[r²SCAN+U+rVV10] Mn5O8 (C2/m): volume = 10.4 Å³ per atom [observed: volume = 10.42 Å³/atom (diffraction)]
[r²SCAN+U] angelellite (Fe4O3(AsO4)2) (P-1): volume = 11.2 Å³ per atom [observed: volume = 11.08 Å³/atom (diffraction)]
[DFT (r2SCAN)] FeTi15S32 (C2): volume = 19.7 Å³ per atom
[r²SCAN+rVV10] InMg3 (P63/mmc): volume = 22.0 Å³ per atom